Simulation summary

crystal, symmetry, case, lab value, functional, remark, highest zone-center phonon frequency [cm⁻¹]
CsBa2AsCl2, "P-6m2, No. 187", uniaxially strained by +2.25% along [11-20], -, vdW-DF-C09, without LO-TO splitting, 176
hcp Zn, P63/mmc, "+2% uniaxial strain along [0001], other dimensions held", "unstrained Zn (hcp, P63/mmc): highest zone-centre phonon 4.57 THz (80 K, Γ3+ mode)", PET-OMat-S (machine-learned potential), doubtful: it relaxed to a cell whose proportions differ from the given one's by over 8%; without LO-TO splitting, 153
delta′-niobium nitride, -, +1% (0001) biaxial strain, -, r2SCAN meta-GGA, without LO-TO splitting, 654
ordered HgTe0.5S0.5, "P-4m2, No. 115", -, -, DFT (PBE), without LO-TO splitting, 196
ordered Ga0.5Al0.5P, "R3m, No. 160", same cell size and shape as InAlP2, -, DFT (PBE), without LO-TO splitting, 366
HfMo2N3, "C2/m, No. 12", -, -, PET-OMat-S (machine-learned potential), without LO-TO splitting, 571
boron nitride, "Fmm2, No. 42", +3% (010) biaxial strain, "unstrained BN (hexagonal, AA' stacking, P63/mmc): highest zone-centre phonon 1366 cm⁻¹ (Raman spectroscopy)", DFT-LDA, without LO-TO splitting, 1253
CoAgCu, "Imm2, No. 44", -, -, PET-OMat-S (machine-learned potential), without LO-TO splitting, 220
PbAl7, "R-3m, No. 166", -, -, PET-MAD-S 1.6 (machine-learned potential), without LO-TO splitting, 359
TiSnS3Se, "P3m1, No. 156", "biaxially strained by +2.4% in the (0001) plane, cell otherwise fixed", -, PBE+D3(BJ), without LO-TO splitting, 347
In3PAs2, "Imm2, No. 44", -, -, RPBE, without LO-TO splitting, 287
cooperite (platinum(II) sulfide), -, -, -, DFT (PBEsol), without LO-TO splitting, 476